crystal, symmetry, theory, volume [Å³ per atom], observed
ZrSnPtSe5S, Cm, rev-vdW-DF2, 23.4, -
Al3Co3NbW, "P4mm, no. 99", PET-OMat-S (machine-learned potential), 13.8, -
RaMg2S3, Immm, PBEsol, 23.3, -
fluorite CaF2, -, r²SCAN+rVV10, 13.2, volume 13.59 Å³/atom (diffraction)
SnCd2Cs2Te4, "C2/m, no. 12", SevenNet-l3i5 (machine-learned potential), 40.3, -
Bi2Mg3, "R-3c, no. 167", r2SCAN, 28.8, -
Au2Cs4AsP, "Amm2, no. 38", LDA, 32.4, -
PbSn4In3Co4, "Amm2, no. 38", SevenNet-l3i5 (machine-learned potential), 19.1, -
PdNiCo6Fe, "Cm, no. 8", EAM (force field), 11.7, -
Bi3Sr2Ba2LiO12, "Fmmm, no. 69", PBEsol, 14.8, -
KAg2, P63/mmc, r2SCAN, 24.1, -
Cd4Mn3Sc2, "Fmmm, no. 69", HSE06, 20.7, -
BiRu3Ti2Sb, "Cm, no. 8", PBEsol, 17.0, -
SnCd3S2Te2, "Pmm2, no. 25", r2SCAN, 25.1, -
Ag3RbSe2, "C2/m, no. 12", HSE06, 25.7, volume 24.75 Å³/atom (diffraction)
bct Si, "I4/mmm, no. 139", LDA, 20.9, Si (Fd-3m): volume 20.02 Å³/atom (diffraction)